Na4VO4Cl (space group P-1) / GGA-PBE / ΔE<sub>f</sub> -2.08 eV per atom
MnFe6ZnC (space group I-4m2) / r²SCAN / total magnetic moment per atom 2.02 Bohr magnetons per atom
Rb<sub>3</sub>PdH<sub>3</sub> (space group P4/mbm) / HSE06 / ΔE<sub>f</sub> -0.26 eV per atom
manganic fluoride (space group C2/c) / HSE06 / cell volume per atom 13.6 Å³/atom; vs lab value: volume 12.55 Å³/atom (diffraction)
Li4Co3Cr2O10 (space group R-3m) / r²SCAN / ρ<sub>calc</sub> 4.76 g cm⁻³ / energy relative to competing phases 39 meV/atom / cohesion energy 4.87 eV per atom / DOS(E<sub>F</sub>) 0.17 per eV per atom
monoclinic germanium monophosphide (space group C2/m) / r²SCAN / ρ<sub>calc</sub> 3.79 g cm⁻³ / energy relative to competing phases -13 meV/atom / cohesion energy 3.66 eV per atom; vs lab value: GeP (tetragonal high-pressure phase (distorted NaCl), quenched, I4mm): density 4.9 g/cm³ (X-ray density)
Tl<sub>2</sub>AlF<sub>5</sub> (space group P4/mmm) / r²SCAN / cell volume per atom 18.2 Å³/atom; vs lab value: Tl2AlF5 (Cmcm): volume 19.32 Å³/atom (diffraction)
LaRu<sub>4</sub>B<sub>4</sub> (space group P4<sub>2</sub>/n) / GGA-PBE / computed VBM–CBM gap 0.00 eV
PaOCl<sub>3</sub> (space group C2/m) / r²SCAN+rVV10 / ΔE<sub>f</sub> -2.68 eV per atom
Ca<sub>3</sub>Mn<sub>2</sub>Ni<sub>7</sub> (space group R-3m) / r²SCAN / computed VBM–CBM gap 0.00 eV
CaPbMnO<sub>4</sub> (space group Aea2) / r²SCAN / largest atomic magnetic moment 2.43 μ_B / volume magnetization μ<sub>0M</sub> 0.00 T / FM stabilisation energy against the most favourable competing order -26 meV per magnetic atom
Co6PdPt (space group Pmma) / r²SCAN / ρ<sub>calc</sub> 11.38 g cm⁻³ / energy relative to competing phases 11 meV/atom / cohesion energy 4.82 eV per atom / DOS(E<sub>F</sub>) 0.45 per eV per atom